Computed values

compound	space group	system	functional	remark	result	measured
MgZnSe2	#166	neutral V(Zn), 28-atom cell, chemical potentials of the pure elements	r2SCAN meta-GGA	-	formation energy 2.54 eV	-
AuInTe2(11-20) surface	#160	6.8 Å thin film	DFT (PBE)	-	E_vac − E_VBM 4.53 eV	-
ilmenite-type ZnGeO3	#148	neutral V(Ge), 40-atom cell, chemical potentials of the pure elements	SevenNet-0 (machine-learned potential)	-	formation energy 9.71 eV	-
Au	Fm-3m	(110) surface, 13.2 Å film	DFT-LDA	doubtful: it includes the strain energy of another functional's geometry	E_surf 1.43 J/m²	Au (Fm-3m): mean surface energy = 1.41 J/m² (near melting point)
LiBiI4	#74	-	DFT (PBE)	-	formation energy from the elements -0.84 eV atom⁻¹	-
In2Ga3Sb5	#1	neutral V(Ga) (site 2 of 3), 30-atom cell, chemical potentials of the pure elements	r2SCAN+D3(BJ)-ATM	doubtful: it includes the strain energy of another functional's geometry	formation energy 2.36 eV	-
TiSiC2(11-20) surface	#160	6.4 Å thin film	DFT (PBE)	-	E_surf 1.91 J/m²	-
BaSiN2	Cmce	(001) surface, 3.8 Å film	DFT (PBE)	-	E_surf 1.08 J/m²	-
Li2ZrTeO6	#146	neutral V(Te), 40-atom simulation cell	r2SCAN meta-GGA	-	total magnetic moment per cell 6 Bohr magnetons; maximum local spin moment 0.771 Bohr magnetons	-
PdNi3(110) surface	#47	6.2 Å thin film	DFT (PBEsol)	-	E_surf 2.00 J/m²	-
WMoC	#119	neutral V(C) (next to 4 Mo and 2 W), 30-atom cell, chemical potentials of the pure elements	DFT (PBE)	-	formation energy 0.74 eV	-
Nb3Sb	#131	Ti(Nb) (site 2 of 2), 4.17% Ti doping, -1.6% biaxial strain in the (001) plane	DFT (PBEsol)	-	unit-cell edge length a 5.151 Å; unit-cell parameter c 5.287 Å; average distance from the dopant site to its 14 nearest neighbors 3.008 Å; volume change per atom -0.162 %	-
InGa2N3(010) surface	#8	5.0 Å thin film	PBE+D3(BJ)	-	E_vac − E_VBM 4.96 eV	-
Ge4S3Se5(100) surface	#5	5.1 Å thin film	DFT (PBE)	-	average nearest-neighbor distance 2.296 Å; film thickness (nucleus to nucleus) 3.613 Å; minimum distance between any two atoms 2.204 Å	-
LiAlS2	R3m	(11-20) surface, 7.5 Å film	vdW-DF-cx	-	EA 3.54 eV	-
Ni2InBi	#31	-	optB88-vdW	-	electronic density of states near the Fermi level (within about 0.2 eV) 0.675 states/eV per atom	-
SnGe15	#156	neutral V(Ge) (site 4 of 15), tin-rich, 48 atoms/cell	AM05	doubtful: it includes the strain energy of another functional's geometry	formation energy 2.17 eV	-
CoAl(100) surface	#59	8.0 Å thin film	DFT (PBE)	-	net magnetic moment μ 0.29 μB/atom	-
MoSSe	#187	As(Se) (site 2 of 2), 1-in-12 replacement	PET-MAD-S 1.6+D3(BJ) (machine-learned potential)	-	energy of substitution 0.99 eV	-
alpha-quartz SiO2	#152	-	DFT (PBEsol)	-	unit-cell edge length a 4.948 Å; unit-cell parameter c 5.441 Å; density 2.595 g/cm3; average nearest-neighbor distance 1.621 Å; minimum distance between any two atoms 1.621 Å	a = 4.914, c = 5.405 Å (298 K, diffraction), density = 2.65 g/cm³ (α-quartz (low quartz))
Sn2Si5C5	Cm	-	r2SCAN meta-GGA	-	density 3.319 g/cm3; average nearest-neighbor distance 1.892 Å; unit-cell edge length a 16.90 Å; b 2.916 Å; unit-cell parameter c 10.33 Å; lattice angle β of the conventional cell 120.6 degrees	-
B1 ZnO(110) surface	-	10.6 Å thin film	PBEsol+D3(BJ)	doubtful: it includes the strain energy of another functional's geometry	E_surf 2.35 J/m²	-
PtNiCuAl3	#99	-	DFT (PBEsol)	-	theoretical band-gap energy 0.00 eV	-
NaLuO2	I41/amd	(001) surface, 5.0 Å film	SevenNet-0 (machine-learned potential)	-	E_surf 0.86 J/m²	-